Task: estimate the DFT (r2SCAN) result for Mo4K5O14F (C2/c, monoclinic).
Answer: average volume per atom 17 Å³ per atom
As measured, Mo4K5O14F (C2/c) has a volume of 16.63 Å³/atom (293 K, diffraction).

Task: estimate the r²SCAN + SOC result for TiCsSbO4 (P2_1/m, monoclinic).
Answer: VB spin splitting 0.00 meV, spin-splitting parameter α of the valence band 0.00 eV Å, conduction-electron spin splitting 0.00 meV and k-linear conduction-band spin-splitting coefficient 0.00 eV Å

Task: estimate the DFT (r2SCAN) result for CaIr2Ga9 (P6/mmm).
Answer: real part ε1 of the complex permittivity for 633 nm light 18 and imaginary permittivity ε″ at 633 nm 35

Q: What does r²SCAN+rVV10 give for GaZnNaBr4 (P2_1/m, monoclinic)?
A: The effective mass of electrons at an angle of 3° to the crystallographic c axis is 0.41 m0, the electron effective mass along b is 0.65 m0 and the electron effective mass at 3° from the normal to the bc plane is 1.4 m0.

Q: What does DFT (r2SCAN) give for Ir3ScB2 (P6/mmm, hexagonal)?
A: The density of states at the Fermi energy is 0.15 per eV per atom.

Task: estimate the DFT (r2SCAN) result for RhSr2K3O6 (C2/m, monoclinic).
Answer: CBM effective mass 9.30 m0

Q: What does r²SCAN+U shifted to the HSE06 gap give for KMnF4 (P21/c)?
A: The direct-transition absorption onset at α = 1 × 10⁴ cm⁻¹ is 3.73 eV, the calculated onset energy in excess of the band gap Eg is 0.01 eV, the direct-transition absorption onset at α = 10 × 10⁴ cm⁻¹ is 4.17 eV, the absorption coefficient at 589 nm from direct transitions is 0.00 per μm and the photovoltaic efficiency limit of a 0.5 μm film from direct optical transitions is 0.5 %.

Task: estimate the r²SCAN+rVV10 result for WVSe2S2 (P-6m2, hexagonal).
Answer: average volume per atom 19 Å³ per atom

Task: estimate the r²SCAN+rVV10 result for C4H4CdN10 (Pbcn, orthorhombic).
Answer: mean atoms-in-molecules (AIM) charge on Cd 1.30 e, mean atoms-in-molecules (AIM) charge on C 1.55 e, mean atoms-in-molecules (AIM) charge on N -0.94 e and mean atoms-in-molecules (AIM) charge on H 0.46 e

Task: estimate the r²SCAN+rVV10 result for Sr2GeAs2 (P2_1/c, monoclinic).
Answer: Ge 4s PDOS per atom integrated over occupied states 1.4, VBM-referenced center of mass of the occupied Ge 4s partial DOS -8.89 eV, Ge 4p PDOS per atom integrated over occupied states 2.8, As 4s PDOS per atom integrated over occupied states 1.7, VBM-referenced center of mass of the occupied As 4s partial DOS -10.04 eV and As 4p PDOS per atom integrated over occupied states 4.4

Q: What does r²SCAN+rVV10 give for Sc(ClO4)2(OH)·H2O (P2_1/c, monoclinic)?
A: The elastic stiffness constant C46 is 0.1 GPa.

Task: estimate the DFT (r2SCAN) result for Al9Rh2La (I4_1/amd, tetragonal).
Answer: color coordinate L* 81, CIELAB a* 0.00, CIE 1976 b* coordinate -1 and C*ab 1